Q: What does r2SCAN meta-GGA give for rock salt lutetium monotelluride in Fm-3m?
A: The net magnetization is 0.00 μB/atom.

Measurements on BaIn2Se4 (Fddd) find a band gap of 2.62 eV (single crystal, 11 K, optical energy gap).
Task: estimate the HSE06 hybrid DFT result for BaIn2Se4 in Pnma.
Answer: calculated band gap 1.23 eV